Simulation summary

Within DFT (r2SCAN), the (111) surface plane of Ge (slab thickness 16.6 Å, H-passivated) is found to have a theoretical band gap E$_{g}$ of 0.45 eV.

Within DFT-PBE, the (11$\bar{2}$0) surface plane of O3-NaTiO$_{2}$ (slab thickness = 7.5 Å) is found to have a theoretical band gap E$_{g}$ of 0.00 eV.

The (110) surface plane of Mn$_{2}$ZnAl (P4/mmm) (slab thickness = 7.7 Å) was studied in DFT-PBE, where its theoretical band gap E$_{g}$ equals 0.00 eV.

The (010) surface plane of orthorhombic InS (slab thickness = 16.0 Å) was studied in WC, where its theoretical band gap E$_{g}$ equals 0.00 eV. In experiments on bulk InS (Pnnm), the band gap is 1.9 eV (single crystal, 300 K, optical measurements).

Within PBE0@PBE, the (010) surface plane of Cd$_{2}$ZnSTe$_{2}$ (Cm) (slab thickness = 4.4 Å) is found to have a theoretical band gap E$_{g}$ of 3.66 eV.

Within GLLB-SC, the (010) surface plane of AlNbO$_{4}$ (Cmmm) (slab thickness = 12.9 Å) is found to have a theoretical band gap E$_{g}$ of 3.72 eV.

ordered Cs$_{0.5}$Rb$_{0.5}$CuHfN$_{2}$ (I$\bar{4}$2m) was studied in hybrid DFT (HSE06), where its theoretical band gap E$_{g}$ equals 1.27 eV.

Within DFT (LDA), a (0001)-oriented film of Sc$_{2}$O$_{3}$ (roughly 7 Å in thickness, outermost O sites occupied by S) is found to have a theoretical band gap E$_{g}$ of 0.00 eV.

Within DFT-PBE, the (100) surface plane of rutile TiO$_{2}$ (slab thickness = 11.5 Å) is found to have a theoretical band gap E$_{g}$ of 2.13 eV. Experimentally, bulk TiO2 (rutile, P42/mnm) has a band gap of 3.1 eV (bulk).

Within DFT (r2SCAN), the (001) surface of NaMgF3 (Pnma) (10.7 Å film) is found to have a theoretical band gap E$_{g}$ of 6.84 eV.

The (10-11) surface of lonsdaleite (C) (P63/mmc) (8.7 Å film, hydrogen-capped) was studied in HSE06@PBE, where its theoretical band gap E$_{g}$ equals 3.15 eV. Experimentally, bulk C (diamond, Fd-3m) has a band gap of 5.4 eV (298 K).

Within DFT-PBEsol, the (11$\bar{2}$0) surface plane of NiPt (R$\bar{3}$m) (slab thickness = 5.4 Å) is found to have a theoretical band gap E$_{g}$ of 0.00 eV. Measurements on bulk Pt0.5Ni0.5 (alloy, disordered fcc, Fm-3m) find a band gap of 0 eV (a metal, no gap).